Simulation summary

Q: What does MACE-MPA-0 (machine-learned potential) give for Cu<sub>3</sub>AsS<sub>4</sub> (P-43m)?
A: The volume is 18.7 A^3/atom.
When Cu3AsS4 (Pmn21) is measured, the volume is 18.46 Å³/atom (diffraction).

Q: What does r²SCAN+D3(BJ) give for GaSCl (Amm2)?
A: The average electron effective mass is 0.32 m₀.

Task: estimate the revM11 result for Bi<sub>5</sub>Ir<sub>5</sub>Ta<sub>4</sub> (I-4).
Answer: theoretical band-gap energy 5.33 eV

Q: What does BEEF-vdW give for Sb (C2/m)?
A: The Hill-averaged shear modulus G<sub>H</sub> is 15.92 GPa and the Young's modulus E in the Hill approximation is 39.92 GPa.
In the lab, Sb (R-3m) shows a shear modulus of 21 GPa (polycrystal) and a Young's modulus of 77.9 GPa (298 K).